compound  symmetry  theory  result  observed
Mn2FeGaO6  R3, rhombohedral  r2SCAN+U  net magnetic moment μ 0.0 Bohr magnetons per atom  -
Cs2CaTiF6  Fm-3m, cubic  HSE06  theoretical E_g^dir 2.95 eV  -
Pd2In3  P-3m1, trigonal  derived from the RPA on formation and cohesion (on PBEsol's orbitals)  RPA formation energy of the compound per In atom -0.90 eV  -
CsPbAs  R3m, rhombohedral  HSE06  theoretical bandgap 0.8 eV  -
Cs2MnTeO6  Imm2, orthorhombic  r2SCAN+U  net magnetic moment μ 0.0 Bohr magnetons per atom  -
Li3Mg2ZnN3  I-4m2  HSE06  theoretical bandgap 3.0 eV  -
Cs2SeCl6 (cesium hexachloroselenate)  P42/m, tetragonal  r2SCAN+rVV10  mass density 2.81 g/cm³; E_coh per atom 2.69 eV/atom  -
Rh6Te  P4/mmm  PBE  E_f 0.0 eV/atom  -
Sr2ZrTiO6  Fm-3m, cubic  r2SCANh  E_f -3.5 eV/atom  -
LiTaPd2  C2/m, monoclinic  r2SCAN  bulk modulus 77 GPa  -
Mg2Ni3O5  C2/m, monoclinic  r2SCAN  maximum local magnetic moment 1.64 μB  -
LaPO4  Cmcm  r2SCAN  net magnetic moment μ 0.0 Bohr magnetons per atom  -
HfZr2I6  P21/m, monoclinic  r2SCAN+rVV10  net magnetic moment μ 0.0 Bohr magnetons per atom  -
EuFe2As2 (europium iron arsenide)  I4/mmm, tetragonal  r2SCAN  maximum local magnetic moment 6.83 μB; J_s 0.00 T; magnitude of the spin polarisation P at the Fermi energy 0.0 %; energy advantage of parallel spin alignment over the best alternative arrangement -59 meV per magnetic atom  ordered moment = 6.8 μB (for Eu, in the orthorhombic phase that it takes on cooling); EuFe2As2 (Fmmm): saturation moment per atom = 1.4 μB (in a saturating field, along c, 2 K, SQUID magnetometry)
Tl2BrCl  Pmn21, orthorhombic  an optimally tuned hybrid (PBE-based)  tuned short-range Fock exchange fraction α 36.8 %; Wannier spread Ω of the orbital used for tuning 2.18 Å²  -
Li2LaCuAs2  P3m1, trigonal  r2SCAN  theoretical bandgap 0.4 eV  -